DFT results

Formula	Space group	Case	Method	Result	lab value
Tl2Ag2SiSe4	Ibam	-	r2SCAN meta-GGA	energy of formation -0.4 eV/atom	-
CuSn3As4	P-43m	-	r2SCAN meta-GGA	logarithmic mean energy of the phonons that couple in r2SCAN 9.0 meV; London penetration depth without defects in r2SCAN 71 nm; coherence length without defects in r2SCAN 249 nm; spread of the superconducting gap over the Fermi surface in r2SCAN 40 %; product of λ and the phonons' mean square energy in r2SCAN 129 meV²	-
chalcopyrite ZnSnAs2	I-42d	start: r²SCAN	G0W0 from r2SCAN	least direct gap by G0W0 from r2SCAN 0.61 eV; excess of the least direct gap over the band gap by G0W0 from r2SCAN 0.00 eV	band gap = 0.75 eV
Ti2CdO5	Cmcm, no. 63	-	r2SCAN+rVV10	net moment 0.0 μB/atom	-
HgAs2Br4	P-1, no. 2	-	r2SCAN+D4	quadrupole resonance frequency of ⁷⁵As 150.4 MHz	-
MgCa3Li8F16	P4/nmm, no. 129	-	r2SCAN meta-GGA	density 2.93 g/cm³; energy above competing phases 30 meV/atom; cohesive energy 4.79 eV/atom	-
AlNbC4N8	P2/c, no. 13	-	r2SCAN+D4	static permittivity 12	-
TlAsTe2	R-3m, no. 166	-	r2SCAN meta-GGA	density 7.16 g/cm³; energy above competing phases 27 meV/atom	-
AuPbBi	F-43m	-	r2SCAN meta-GGA	net moment 0.0 μB/atom	-
SrPoO3	R3c, no. 161	-	r2SCAN meta-GGA	mean electron mass 0.78 m_e	-
Hf7O10F8	Pc, no. 7	-	HSE06 hybrid DFT	volume 13 Å³/atom	-
Nb2BAs	P63/mmc	-	DFT (PBEsol)	phonon-limited resistivity at 300 K 26 μΩ cm	-
AlNb2B2	P4/mbm, no. 127	-	r2SCAN meta-GGA	density 6.53 g/cm³; cohesive energy 6.33 eV/atom; states at Fermi level 0.674 per eV per atom	-
tolovkite (IrSbS)	P213	-	r2SCAN, of the electrons alone	refractive index 3.820; birefringence 0.000	-
Ba2K2OTe2	I4/mmm, no. 139	-	r2SCAN meta-GGA	net moment 0.0 μB/atom	-
PrNi2As2	I4/mmm	-	r2SCAN meta-GGA	mean linear thermal expansion at 300 K in the full quasi-harmonic approximation by r2SCAN 15.5 10⁻⁶/K; share of the positive part of the expansion at 300 K that modes with a negative Grüneisen parameter cancel, by r2SCAN 0.0 %	-